Simulation summary

Li2SeO [P6_3mc] by DFT (r2SCAN) → density of states within about 0.2 eV of the Fermi level 0.172 states/eV per atom
Li2TaPO6 [P4/m], at 8 GPa by MACE-MPA-0+D3(BJ) (machine-learned potential) (remark: without LO-TO splitting) → highest zone-center phonon frequency 941 cm-1
IrCuSbAs [P3m1] by DFT-PBEsol → volume 17.9 Å³/atom
Ga [Fmmm] by PBE+D3(BJ) → volume 18.6 Å³/atom; vs experiment: Ga (Cmcm): volume 18.68 Å³/atom (257 K, diffraction)
L12 Pd3Au, +2% biaxial strain in the (110) plane by DFT-PBE (remark: without LO-TO splitting) → highest zone-center phonon frequency 187 cm-1
indium(III) antimonide-I by DFT (r2SCAN) → bulk modulus 43 GPa; vs experiment: bulk modulus 47 GPa (zincblende)
Pb3SnTe4 [P4/mmm], -2.4% biaxial strain in the (001) plane by GFN1-xTB (tight binding) → energy relative to the unstrained cell 33.78 meV/atom, mean in-plane stress, positive in tension -8.165 GPa
GaInN2 [Pmn2_1], Pm order with 50% unlike pairs by HSE06@PBE → calculated band gap 1.60 eV; vs experiment: In0.5Ga0.5N (alloy, wurtzite, P63mc): band gap 1.75 eV (film, 295 K, optical absorption)
YSc2Ga3N6 [C2], on the lattice of YSc2Al3N6 by DFT (LDA) → mean electron effective mass 0.44 m_e
Na2SrGeS4 [I-42m] by DFT-PBEsol → volume 23.6 Å³/atom; vs experiment: Na2SrGeS4 (R3c): volume 23.15 Å³/atom (296 K, diffraction)
NaY3S3TeSe [P-6] by HSE06@PBE → calculated smallest direct gap 2.160 eV
Fe6PtGe [P4/mmm], -2.4% uniaxial strain along [001] by DFT-PBE → mean transverse strain 1.083 %
rock-salt calcium selenide, +1.2% uniaxial strain along [111] by DFT-PBEsol → calculated band gap 1.86 eV; vs experiment: unstrained CaSe (NaCl type, Fm-3m): band gap 3.85 eV (single crystal, 2 K, indirect, X conduction band to Gamma valence band)
LuCu2Tl [Fm-3m] by PET-OMAD-S (machine-learned potential) → lowest optical phonon at the zone centre (negative if imaginary) 104.3 cm⁻¹
NiSnO2Cl2, 2D sheet, +0.75% uniaxial strain along a shortest lattice vector by rSCAN (remark: doubtful) → electron affinity 4.22 eV
Li2GaAlO4 [C222_1] by SevenNet-0+D3(BJ) (machine-learned potential) → lowest optical phonon at the zone centre (negative if imaginary) 85.38 cm⁻¹